Simulation summary

With WC, we obtain for Rb2LiCrH6 (space group P-3m1) a net moment of 0.30 μB/atom. With HSE06 hybrid DFT, we obtain for ThCuPO (space group P4/nmm) ((110) biaxial strain, ε = +1%) a calculated band gap of 0.00 eV. With PET-OMat-S (machine-learned potential), we obtain for Pd2CuGa (space group P4/mmm) a lowest optical phonon at the zone centre (negative if imaginary) of 107.4 cm⁻¹. Calculations on SrGaB2O6 (space group R-3) with MACE-MPA-0 (machine-learned potential) (remark: without LO-TO splitting) yield a top optical phonon of 1075 cm-1. Calculations on zinc gallate spinel (ε_[001] = +1.6%, uniaxial) with GGA-PBEsol yield a mean electron mass of 0.24 m_e. In experiments on PbSnO3 (Fd-3m) at ambient pressure, the volume is 15.39 Å³/atom (diffraction). With PET-OMAD-S (machine-learned potential), we obtain for defect pyrochlore lead metastannate (P = 6 GPa) a volume of 14.3 Å³/atom. Calculations on Cu2ZnSiSe4 (space group Pmn21) (at 0.5 GPa) with r2SCAN meta-GGA yield a volume of 21.0 Å³/atom. With r2SCAN+rVV10, we obtain for CdAt2 (space group I-42d) (remark: doubtful: it includes the strain energy of another functional's geometry) an energy of formation of -0.73 eV/atom. With PET-OMAD-S (machine-learned potential), we obtain for BaPb6 (space group Cmcm) (remark: without LO-TO splitting) a top optical phonon of 106 cm-1. Calculations on ordered W0.625Mo0.375 (space group P4/mmm) with HSEsol yield a bulk modulus of 330 GPa. With r2SCAN meta-GGA, we obtain for PdCo2AsTe (space group P21/m) a density of states within about 0.2 eV of the Fermi level of 0.450 states/eV per atom. Calculations on UAl2 (space group Fd-3m) (+2.4% uniaxial strain along [001], other dimensions held) with GGA-PBEsol yield a density of states within about 0.2 eV of the Fermi level of 1.806 states/eV per atom, a spin polarisation near the Fermi level of 40.92 %, a largest spin moment on one atom of 2.048 μB, an energy relative to the unstrained cell of 6.649 meV/atom and a uniaxial stress, positive in tension of 4.542 GPa. Calculations on Ag2Te3 (space group Fdd2) with PET-OMAD-S (machine-learned potential) yield a volume of 28.8 Å³/atom. Calculations on Ge3S2Te4 (space group P3m1) (P = 2 GPa) with vdW-DF3-opt2 yield a density of states within about 0.2 eV of the Fermi level of 0.640 states/eV per atom. With GGA-PBEsol, we obtain for Sc4CP2 (space group I4/mmm) a volume of 17.3 Å³/atom. Calculations on strontium pyrotantalate (space group Cmc21) (under uniaxial strain of +1.5% in the [010] direction, other dimensions fixed) with r2SCAN meta-GGA yield a mean distance to the nearest neighbour of 2.053 Å, a shortest distance from O to its first shell of neighbours of 1.873 Å and a longest distance from O to its first shell of neighbours of 2.169 Å.